Calculated properties

Sc-Zr compound Sc₄Zr (space group No. 87) / PBEsol / average volume per atom: 23 Å3/atom
In₅SnBiSb₂Te (space group No. 1) / r2SCAN+D3(BJ)-ATM / average volume per atom: 36 Å3/atom
CuAu (space group P-3m1), on the lattice of PtAu / PBEsol / calculated Eg: 0.0 eV
Sr2N2Cl (space group C2/c) / r2SCAN+rVV10 / DOS within ~0.2 eV of EF: 0.395 states/eV per atom
Y5N4 (space group R-3m) / optB88-vdW (remark: doubtful: it includes the strain energy of another functional's geometry) / formation energy per atom: -1.8 eV per atom
SiSn (space group P-6m2), -1% biaxial strain in the (0001) plane / TM / average volume per atom: 26 Å3/atom
francium silver gallium fluoride Fr₂AgGaF₆ (space group No. 225) / PBEsol / polycrystalline Poisson's ratio ν (Hill average): 0.413
In3GaAlN5 (space group Cm), at 4 GPa / HSE06 / calculated Eg: 1.6 eV
KAg3ZrSe4 (space group P-43m) / AM05 (remark: without LO-TO splitting) / maximum zone-center phonon frequency (no LO-TO splitting): 286 1/cm
Cd₂Mg₄S₅Se (space group No. 160) / PBEsol (remark: without LO-TO splitting) / maximum zone-center phonon frequency (no LO-TO splitting): 387 1/cm
potassium sodium zinc antimonide KNaZn₂Sb₂ (space group No. 164) / SOGGA / formation energy per atom: -0.3 eV per atom
V-Ir compound VIr (space group No. 51), using the CrIr cell parameters / PBEsol / DOS within ~0.2 eV of EF: 1.227 states/eV per atom / mean Fermi speed: 3.037 10⁵ m/s
titanium gallium antimonide Ti₂GaSb₃ (space group No. 115) / AM05 (remark: doubtful: it includes the strain energy of another functional's geometry) / formation energy per atom: -0.4 eV per atom
La2Co2RhNi (space group C2/m) / r²SCAN (remark: doubtful: it relaxed to a cell whose proportions differ from the given one's by over 8%) / net magnetization: 0.4 μB per atom
hafnium selenide HfSe₂ (space group No. 14) / LDA / calculated direct gap Eg,dir: 0.708 eV; vs experiment: HfSe2 (1T, P-3m1): smallest direct gap 2.02 eV (reflectivity)
Ir₄GeSi (space group No. 99) / r²SCAN / bulk resistivity × MFP, c direction: 12.25 10⁻¹⁶ Ω m²
silver copper indium telluride AgCuIn₂Te₄ (space group No. 121) / PET-OMat-S (machine-learned potential) / average volume per atom: 33 Å3/atom
AuMg4 (space group I4/mmm) / optB88-vdW / average volume per atom: 21 Å3/atom
magnesium antimonide MgSb₂ (space group No. 71) / PBEsol / calculated Eg: 0.0 eV
Nb-Sn-Pb compound Nb₁₀SnPb (space group No. 12) / r2SCAN+SOC / average volume per atom: 19 Å3/atom
aluminum gallium phosphide AlGa₃P₄ (space group No. 156), applied [0001]–[11̄00] shear of +1.8% / r²SCAN / strain energy: 0.922 meV atom⁻¹ / shear stress τ: 0.806 GPa
rock-salt InN (space group No. 225) / SOGGA (remark: without LO-TO splitting) / maximum zone-center phonon frequency (no LO-TO splitting): 287 1/cm; vs experiment: InN (F-43m): highest zone-centre phonon 457 cm⁻¹ (film, Raman scattering)
α-PbO2-type MgH₂, input cell of Pbcn symmetry / SCAN (remark: doubtful: it includes the strain energy of another functional's geometry) / formation energy per atom: -0.3 eV per atom; vs experiment: MgH2 (P42/mnm): formation enthalpy -0.2573 eV/atom
silver cadmium indium selenide AgCd₂InSe₄ (space group No. 121) / OFR2 / average volume per atom: 28 Å3/atom
Cu₂HgSiSeS₂Te (space group No. 8), under uniaxial strain of -1.5% in the [100] direction, other dimensions fixed / PBEsol (remark: without LO-TO splitting) / maximum zone-center phonon frequency (no LO-TO splitting): 449 1/cm
W-Pb compound W₅Pb (space group No. 65) / MACE-MPA-0 (machine-learned potential) / average volume per atom: 17 Å3/atom
lithium strontium thallium chloride LiSrTlCl₆ (space group No. 149) / r²SCAN (remark: without LO-TO splitting) / maximum zone-center phonon frequency (no LO-TO splitting): 233 1/cm
In3Al3P2Sb4 (space group P3m1) / PET-MAD-S 1.6 (machine-learned potential) / bulk modulus: 53 GPa
Ta2VMo3 (space group P4/mmm) / PBEsol / stiffness matrix element C33: 411.7 GPa / stiffness matrix element C44: 52.78 GPa / intraband plasma frequency ωp (isotropic average): 7.748 eV / bare in-plane plasma frequency ωp,ab: 7.958 eV / c-axis Drude plasma frequency: 7.309 eV / ρ × λ (directional average): 6.734 10⁻¹⁶ Ω m²
MoSi2-type Zr₂Pd, applied [110]–[001] shear of +3% / OFR2 / DOS within ~0.2 eV of EF: 0.666 states/eV per atom / mean Fermi speed: 4.322 10⁵ m/s / strain energy: 3.580 meV atom⁻¹ / shear stress τ: 1.957 GPa
YLaAl2Si2 (space group P-3m1) / LAK / DOS within ~0.2 eV of EF: 0.254 states/eV per atom
Sc₄AsSb₂Bi (space group No. 10) / HSE06 / average volume per atom: 24 Å3/atom